Simulation summary

PET-OMat-S (machine-learned potential) gives ZrWB₄ in P-6m2 a formation energy of -0.47 eV per atom.

DFT-PBE gives TiNb₂N₃ in I4/mmm a formation energy of -1.25 eV per atom.

DFT-PBE predicts that Fe₂Co₂PtNi₃ in P4mm has a formation energy of -0.10 eV per atom.

DFT (LDA) predicts that InPb2BiO6 in Fm-3m (remark: doubtful: it includes the strain energy of another functional's geometry) has a formation energy of -1.26 eV per atom.

PET-OMat-S (machine-learned potential) gives Ni7Al2Ge2 in P-6m2 a formation energy of -0.36 eV per atom.

DFT (LDA) predicts that WGe3O8 in C2 has a formation energy of -1.68 eV per atom.

rSCAN gives Sc₆BiSb in P-6m2 (remark: doubtful: it includes the strain energy of another functional's geometry) a formation energy of -0.46 eV per atom.

In the lab, Mg2SiO4 (Fd-3m) shows a formation enthalpy of -2130 kJ/mol, or -3.15 eV/atom (298.15 K). DFT (LDA) gives Mg2SiO4 in Fd-3m (remark: doubtful: it includes the strain energy of another functional's geometry) a formation energy of -3.19 eV per atom.

PET-OMat-S (machine-learned potential) gives VTi₃Si₄ in Pmmm a formation energy of -0.47 eV per atom.

DFT-PBEsol gives quartz-type boron phosphate a formation energy of -2.39 eV per atom.

When K2SnBr6 (phase not stated) is measured, the formation enthalpy is -1218 kJ/mol (298 K). DFT (r2SCAN) gives K2SnBr6 in P4/mnc a formation energy of -1.48 eV per atom.

DFT (r2SCAN) gives ordered Sn₀.₅Si₀.₅O₂ in C222₁ (remark: doubtful: it includes the strain energy of another functional's geometry) a formation energy of -2.23 eV per atom.

DFT-PBE gives ordered Sn₀.₅Ge₀.₅O₂ in Cmmm a formation energy of -1.58 eV per atom.

revTPSS predicts that Pb₄HgSeTe₄ in R3m has a formation energy of -0.32 eV per atom.

MACE-MPA-0+D3(BJ) (machine-learned potential) predicts that ordered Mg₀.₅Zn₀.₅Se in P-4m2 has a formation energy of -0.96 eV per atom.

DFT-PBEsol gives Zn2SSe in Ima2 (remark: doubtful: it includes the strain energy of another functional's geometry) a formation energy of -0.72 eV per atom.